Calculated properties

According to DFT (LDA), SiSn (P6_3mc) has an atomic volume of 26.3 Å³/atom.

According to DFT-r2SCAN, MnFe5Pd2 (Pmmm) has an a of 4.135 Å, a cell length b of 4.191 Å, a unit cell dimension c of 6.108 Å, a density ρ of 8.582 g/cm^3, a ⟨dNN⟩ of 2.549 Å and a smallest first-neighbour distance of iron of 2.517 Å.

At the PBEsol+DMFT level, MgCu2ZnO4 (Pmm2) shows a largest screened d-shell local moment in the paramagnetic phase of 0.893 μ_B and a max. d-shell μ_inst of 0.964 μ_B.

At the WC level, TiMoCN (P4/mmm) (lattice fixed to that of TiZrCN) shows a computed energy band gap of 0.00 eV.

According to SevenNet-l3i5 (machine-learned potential), EuCu (P6_3/mmc) has an isotropic shear modulus μ (Hill approximation) of 7.48 GPa, an E_VRH of 20.23 GPa, an elastic tensor component C11 of 59.84 GPa, an elastic tensor component C12 of 38.49 GPa, an elastic tensor component C13 of 12.91 GPa and an elastic tensor component C33 of 16.37 GPa.

At the DFT (LDA) level, Ti3Ta3C4 (P3m1) shows a computed energy band gap of 0.00 eV.

According to DFT-PBEsol, MnNi10 (C2/m) has a net magnetic moment μ of 0.83 Bohr magnetons per atom.

According to PBEsol+DMFT, Fe2PtNi9 (P4/mmm) has a largest screened d-shell local moment in the paramagnetic phase of 2.518 μ_B and a max. d-shell μ_inst of 2.743 μ_B.

According to DFT-r2SCAN, Ag5Tl3 (C2/m) (remark: doubtful: the cells may differ in a second way, such as a distortion that only some of them made, so their differences needn't come from the stated change) has an atomic volume of 21.2 Å³/atom.

According to DFT-PBEsol, WPd2NiGe2 (P-4m2) (under 12 GPa) has an atomic volume of 13.8 Å³/atom.

At the DFT-PBEsol level, Mn2Al3Ga3 (C222) shows an a of 5.273 Å, a cell length b of 7.912 Å, a unit cell dimension c of 5.269 Å, a density ρ of 6.043 g/cm^3, a ⟨dNN⟩ of 2.627 Å and a smallest first-neighbour distance of manganese of 2.619 Å.

At the EAM (force field) level, Fe3Pt2Ni5 (P3m1) shows an elastic tensor component C44 of 44.67 GPa, a Poisson's ratio (Voigt–Reuss–Hill average) of 0.361, a polycrystalline P-wave velocity of 4.296 km/s, a transverse wave speed cT in a polycrystalline solid of 2.004 km/s and a Debye temperature from elastic constants of 295.8 K.

At the DFT-HSE06 level, Sr3MnN3 (P6_3/m) (under biaxial strain of +1% in the (0001) plane, other dimensions fixed) shows a net magnetic moment μ of 0.29 Bohr magnetons per atom.

At the PBEsol+SOC level, Pt5NiAu4 (P4/mmm) shows a net magnetic moment μ of 0.13 Bohr magnetons per atom.

At the SCAN level, WC-type molybdenum monocarbide shows a N(E) within ~0.2 eV of EF of 0.194 states/eV per atom and an average vF of 5.861 10⁵ m/s.

According to MACE-MPA-0 (machine-learned potential), Sc2Co3Ga (R-3m) has an E_f of -0.44 eV atom⁻¹.

At the TM level, Zn3Sn3Se2Te4 (C2/m) shows a N(E) within ~0.4 eV of EF of 0.251 states/eV per atom.

According to TASK, AgAlTiSe4 (I-4) has a 50th-percentile optical transition energy of 4.533 eV.

At the sX-LDA level, IrGe2 (Fm-3m) shows an atomic volume of 16.7 Å³/atom.

At the DFT-HSE06 level, ilmenite-type ZnSnO3 (R-3) (-3% uniaxial strain along [0001], other dimensions held) shows a computed minimum direct band gap of 3.578 eV, a harmonic mean of the directional hole effective masses of 2.990 m_e, a strain energy per atom of 8.057 meV/atom and a longitudinal stress in uniaxial tension (+) or compression (−) of -7.173 GPa. As measured, unstrained ZnSnO3 (R-3) has an optical gap of 3.7 eV (at an unstated temperature, by optical absorption).

According to PET-OMat-S+D3(BJ) (machine-learned potential), Ba5MgTe5S (Cm) has an E_f of -1.62 eV atom⁻¹.

According to DFT-HSE06, Mg2Ga6N (Fm-3m) has an elastic tensor component C11 of 17.43 GPa, an elastic tensor component C12 of 43.56 GPa and an elastic tensor component C44 of -5.88 GPa.

According to DFT-PBEsol, AuSb3O6 (P2/m) (under 5 GPa) has an a of 3.851 Å, a cell length b of 5.472 Å, a unit cell dimension c of 6.708 Å, a density ρ of 7.862 g/cm^3, a ⟨dNN⟩ of 2.081 Å and a smallest first-neighbour distance of oxygen of 1.985 Å.

At the DFT-HSE06 level, In2GaBNP3 (P1) (biaxially strained by -2% in the (010) plane) shows a computed energy band gap of 0.72 eV.